Calculated properties

| Formula | Space group | Case | experiment | Functional | Remark | Result |
|---|---|---|---|---|---|---|
| LaScO3 | P3m1 | - | LaScO3 (Pnma): band gap 6.0 eV (onset of optical conductivity) | PBE0 | - | calculated band gap 5.9 eV |
| Ta2CS | Amm2, no. 38 | +2.4% (001) biaxial strain, out-of-plane dimension fixed | - | revPBE | doubtful: the average over energy may be far from the value at the Fermi level itself, and can even change the other way | density of electronic states g(E) within roughly 0.4 eV on either side of the Fermi level 0.338 states/eV per atom |
| Hf3Si3N8 | R3, no. 146 | - | - | LDA | - | effective mass of electrons 1.02 m_e |
| CoGe3 | P42/mnm, no. 136 | - | - | PBE | - | calculated band gap 0.0 eV |
| ordered Cd0.5Zn0.5O | P3m1, no. 156 | - | - | PBEsol | - | lowest optical phonon frequency at Γ (imaginary shown as negative) 62.03 cm-1 |
| InGa4AlP6 | P3m1, no. 156 | - | - | HSE06@PBE | - | calculated band gap 1.8 eV |
| ordered Hg0.5Zn0.5S | Cm, no. 8 | (001)-plane biaxial strain: -0.8% | - | PBEsol | - | effective mass of electrons 0.06 m_e |
| SnSeTe | - | nanosheet | - | PBEsol | - | density of electronic states g(E) within roughly 0.2 eV on either side of the Fermi level 0.402 states/eV per atom |
| Au3Cd | Pm-3m, no. 221 | pressure: 6 GPa | - | AM05 | doubtful | average band velocity magnitude at EF 11.01 10⁵ m/s |
| La2ZnSiO6 | P4/mmm, no. 123 | - | - | HSEsol | - | calculated direct band gap 4.182 eV |
| Lu2C2O7 | C2/m | - | - | PBEsol | - | volume 10 A^3/atom |
| ordered K0.5Na0.5NbO3 | R3, no. 146 | - | - | SevenNet-0 (machine-learned potential) | - | volume 13 A^3/atom |
| willemite-II Si3N4 | - | shear strain of +2.25% between the [001] and [110] directions | unstrained Si3N4 (phase not stated): static permittivity 7.5 (300 K) | PBE | - | total (electronic + ionic) dielectric constant 9 |
| Pb3SrNb2O9 | P-3m1, no. 164 | - | - | PBEsol | - | effective mass of electrons 0.50 m_e |
| LiTl2InF6 | Fm-3m, no. 225 | +2% strain applied along the [001] axis | - | PBE0@PBE | - | calculated direct band gap 5.990 eV |
| CoCuAl | F-43m, no. 216 | - | - | PBEsol | - | average band velocity magnitude at EF 2.712 10⁵ m/s; spin polarisation near the Fermi level -38.84 % |